First-principles data

compound & space group & case & functional & remark & result & measured \\
\hline
NbWRu2Rh2 & Imm2 & on the lattice of NbWRu2Co2 & PBEsol & - & calculated band-gap energy 0.00 eV & - \\
Ge2 Mo1 V2 & P4/mbm, #127 & - & HSEsol & - & calculated band-gap energy 0.00 eV & - \\
C5H14ClN3 & P2_1/c, #14 & at 4 GPa & PET-OMAD-S+D3(BJ) (machine-learned potential) & - & V/N 6.9 Å3/atom & C5H14ClN3 (P21/c) at ambient pressure: volume 8.96 Å³/atom (143 K, diffraction) \\
N3 Ta4 & I4/mmm, #139 & - & RPA@r²SCAN & - & ΔEf -1.02 eV atom⁻¹ & - \\
Ca6Cd2N & Fm-3m & - & BEEF-vdW & - & V/N 29.6 Å3/atom & - \\
Cr4 Ta5 W1 & P4/mmm, #123 & - & MACE-MPA-0 (machine-learned potential) & without LO-TO splitting & top zone-centre optical mode 266 cm^-1 & - \\
C3H12GaN & R3m, #160 & - & HSE06+D3(BJ) & - & V/N 9.1 Å3/atom & volume 9.78 Å³/atom (150 K, diffraction) \\
Ce1 Ni1 Pb1 & P6_3/mmc, #194 & - & PBEsol & - & V/N 21.8 Å3/atom & - \\
C2 Si1 W1 & R3m, #160 & +1.6% uniaxial strain along [1-100] & r2SCAN & - & DOS near EF (about ±0.2 eV) 0.388 states/eV per atom; average band velocity magnitude at EF 3.478 10⁵ m/s; E_strain 3.280 meV/atom; uniaxial normal stress (compression negative) 5.755 GPa & - \\
C2H8ClNOSi & P-1, #2 & - & evGW0@PBEsol & - & calculated lowest direct bandgap 8.388 eV & - \\
As1 Fe1 Ta1 & P-62m, #189 & - & r2SCAN & doubtful: it relaxed to a cell whose proportions differ from the given one's by over 8%; without LO-TO splitting & top zone-centre optical mode 293 cm^-1 & - \\
Cd1 Hg3 S1 Te3 & Pmm2, #25 & - & r2SCAN & - & reflectivity at 589 nm 35.67 %; refractive index n (λ = 589 nm) 3.479; k (589 nm) 1.253; refractive index n (λ = 193 nm) 1.805; k (193 nm) 1.980 & - \\
Co1 Ir1 Ru4 & P3m1, #156 & - & BEEF-vdW & - & total magnetic moment per atom 0.24 Bohr magnetons per atom & - \\
Sb2SSe2 & R3m & - & HSE06+D3(BJ) & - & calculated band-gap energy 0.69 eV & Sb2SSe2 (alloy, Pnma): band gap 1.25 eV (nanostructure, optical absorption) \\
ZrNi2Si2 & I4/mmm & +1% biaxial strain in the (100) plane & r2SCAN & - & V/N 13.7 Å3/atom & unstrained ZrNi2Si2 (I4/mmm): volume 13.61 Å³/atom (diffraction) \\
Cd1 Mg2 O4 Zn1 & P3m1, #156 & +2.4% biaxial strain in the (0001) plane & vdW-DF-cx & - & reciprocal of the direction-averaged inverse hole effective mass 0.942 m_e; E_strain 5.619 meV/atom; mean in-plane stress σ∥ (positive = tensile) 2.583 GPa & - \\